Simulation summary

At the DFT (r2SCAN) level, Hf3ZrSe8 (space group Amm2) shows a harmonic mean of the directional hole effective masses of 0.299 m0.
At the PBE+D3(BJ) level, Al4NPAs2 (space group Pmm2) shows an atomic volume of 20 A^3/atom.
According to CHGNet 0.3.0 (machine-learned potential), silicon carbide (SiC) (space group P63/mmc) has a minimum optical phonon frequency ω_min at the Γ point (imaginary modes negative) of 323.3 cm^-1.
According to GW (G0W0 from PBEsol), ordered Sc0.5Al0.5N (space group R3m) has a theoretical smallest direct gap of 4.212 eV.
According to DFT (PBE), Al4Cr3C6 (space group R-3m) has a theoretical E_gap of 0.0 eV.
At the DFT (r2SCAN) level, LiAl3 (space group P63/mmc) (constrained to the LiZn3 lattice) (remark: doubtful) shows a density of states within about 0.2 eV of the Fermi energy of 0.322 states/eV per atom.
Experiment gives unstrained AlN (P63mc) a density of 3.255 g/cm³. At the DFT (PBE) level, rocksalt aluminum nitride (biaxial ε∥ = -2%, (001) plane) shows a ρ_calc of 4.138 g/cm3, an average nearest-neighbour interatomic distance of 1.994 Å, a minimum distance from N to its nearest neighbors of 1.994 Å, a longest N–neighbour distance in the first coordination sphere of 2.069 Å and a (001) out-of-plane strain of 1.684 %.
As measured, TaP (I41md) has a bulk modulus of 225 GPa (synchrotron XRD in a diamond anvil cell). At the PET-OMat-S (machine-learned potential) level, tantalum phosphide (TaP) (space group Fm-3m) shows a compression modulus of 180 GPa.
At the DFT (PBE) level, MoSiC2 (space group Ima2) shows an atomic volume of 12 A^3/atom.
According to DFT (PBE), HgSrN (space group P42/mmc) has a density of states within about 0.2 eV of the Fermi energy of 0.303 states/eV per atom, a Hill shear modulus of 20.41 GPa, a VRH-averaged elastic modulus E of 53.87 GPa, a C11 of 95.03 GPa, a C12 of 62.86 GPa and a C13 of 18.65 GPa.
According to DFT (PBEsol), TiNb3Mo2C3 (space group P3m1) has a density of states within about 0.2 eV of the Fermi energy of 0.534 states/eV per atom.
At the rev-vdW-DF2 level, GeSnCl4 (space group C2/m) shows a ρ_calc of 3.327 g/cm3, an average nearest-neighbour interatomic distance of 2.730 Å, a unit cell dimension a of 11.81 Å, a b lattice parameter of 4.051 Å, a c lattice constant of 7.100 Å and a conventional unit cell angle β of 101.9 °.
At the PBE+D3 level, NaCl-type silver iodide (biaxial ε∥ = -0.8%, (001) plane) shows a strain energy of 0.936 meV/atom and a direction-averaged in-plane stress σip (positive for tension) of -0.685 GPa.
According to DFT (PBE), ordered Mg0.5Zn0.5Se (space group P-4m2) has an effective mass of electrons of 0.14 m0.
According to hybrid DFT (HSE06), Tl3CeF6 (space group Fm-3m) has a magnetic moment per atom of 0.1 μ_B/atom.
According to DFT (PBEsol), RuOS (space group Cmmm) has an atomic volume of 13 A^3/atom.
At the rev-vdW-DF2 level, HfPtS4 (space group P2/m) shows a theoretical E_gap of 0.7 eV.
At the SCAN level, MgAl2CGe (space group P3m1) (at 6 GPa) shows a density of states within about 0.2 eV of the Fermi energy of 0.133 states/eV per atom.
At the PET-MAD-S 1.6 (machine-learned potential) level, an ultrathin sheet of arsenic trisulfide (As2S3) (uniaxially strained in-plane by +1%, normal to a shortest lattice vector) (remark: doubtful: it relaxed to a cell whose proportions differ from the given one's by over 8%; without LO-TO splitting) shows a highest-frequency Γ mode without LO–TO splitting of 390 cm^-1.
According to DFT (PBEsol), MgCdTe2 (space group R3m) (-0.75% biaxial strain in the (0001) plane) has an atomic volume of 34 A^3/atom.
At the GLLB-SC level, ZrSi5N8 (space group Pm) shows a theoretical smallest direct gap of 4.800 eV.
At the DFT (PBE) level, CuPt-ordered Ga0.5Al0.5As (ε_[0001] = +0.75%, uniaxial) shows an effective mass of electrons of 0.05 m0.
According to SevenNet-l3i5 (machine-learned potential), CsYO2 (space group P63/mmc) (at 4.5 GPa) has an atomic volume of 18 A^3/atom.
At the DFT (PBEsol) level, AuIn3 (space group Immm) shows a density of states within about 0.2 eV of the Fermi energy of 0.392 states/eV per atom.
At the DFT (PBEsol) level, AgNiCuBi (space group P3m1) (on the lattice of AgAuCuBi) (remark: doubtful) shows a Fermi velocity averaged over the Fermi surface of 5.643 10⁵ m/s.
At the DFT (PBE) level, CsScPBr (space group R3m) shows a compression modulus of 31 GPa.
At the DFT (r2SCAN) level, In2GaSb3 (space group Imm2) shows a formation energy per atom of -0.2 eV atom⁻¹.
According to LAK, SnSi11 (space group Cm) (at 8 GPa) has a theoretical E_gap of 0.3 eV.
At the rev-vdW-DF2 level, NaGaSSe (space group R3m) shows an atomic volume of 20 A^3/atom.
At the DFT (PBE) level, Ba2ZrPbO6 (space group P4/mmm) (-3% biaxial strain in the (001) plane) shows a theoretical smallest direct gap of 0.646 eV.
In the lab, MgGeO3 (Pbca) shows an optical gap of 5.68 eV (polycrystal, 295 K, diffuse reflectance). According to revPBE+D3(BJ), MgGeO3 (space group C2/m) has a theoretical E_gap of 2.9 eV.
At the PW91 level, CaCuP (space group P63/mmc) (constrained to the SrCuP lattice) shows a density of states within about 0.2 eV of the Fermi energy of 0.157 states/eV per atom.